Computed values

When In2SeS in R3m is calculated with optB88-vdW (remark: without LO-TO splitting), the highest Γ-point phonon frequency is 257 cm-1.
We ran PBE0@PBE on Zr3N2O3 in #63 (under biaxial strain of +2.4% in the (001) plane) and found that its calculated VBM–CBM gap is 5.0 eV.
Experimentally, Al2SiO5 (Pnma) has a bulk modulus of 171 GPa (single crystal, single-crystal X-ray diffraction to 5.29 GPa). We ran rigid-ion Morse (force field) on Al2SiO5 in #15 and found that its K_0 is 270 GPa.
We ran PBEsol on CoAg2Al in P3m1 (at 5 GPa) (remark: doubtful) and found that its net spin moment is 0.2 μ_B/atom.
We ran MACE-MPA-0 (machine-learned potential) on Cu2Co in #12 and found that its K_0 is 140 GPa.
Experiment gives SiO2 (P42/mnm) an optical gap of 8.75 eV (single crystal, 290 K, optical absorption threshold). When SiO2 in #141 is calculated with HSE06, the calculated direct band gap is 8.967 eV.
We ran Tersoff (force field) on ordered Ge0.375Si0.625 in #25 (under biaxial strain of +2% in the (001) plane) and found that its average volume per atom is 21 Å³/atom.
We ran PBEsol on ordered Ta0.5Nb0.5C in #166 (uniaxial strain ∥ [11-20]: +3%) and found that its mean lateral strain ε_lat is -0.703 %.
When Hf2TaNi2Si3 in Cm is calculated with PBEsol, the unit-cell edge length a is 9.584 Å, the unit cell dimension b is 3.779 Å, the lattice constant c is 12.72 Å, the density ρ is 10.66 g cm⁻³, the ⟨d_NN⟩ is 2.406 Å and the angle between the a and c axes of the conventional cell is 90.36 deg.
When RuTiBa2O6 in #123 is calculated with PBEsol, the unit-cell edge length a is 3.950 Å, the lattice constant c is 7.983 Å, the density ρ is 6.925 g cm⁻³ and the ⟨d_NN⟩ is 2.136 Å.
When ordered Sn0.5Ge0.5Te in #12 (under biaxial strain of +0.75% in the (100) plane) is calculated with PBE, the strain-induced change in total energy is 0.650 meV atom⁻¹ and the average in-plane normal stress (+ tensile, − compressive) is 0.453 GPa.
When HgCd2SeTe2 in I-4m2 is calculated with Stillinger-Weber (force field), the lowest zone-center optical phonon frequency (negative if imaginary) is 53.89 cm-1.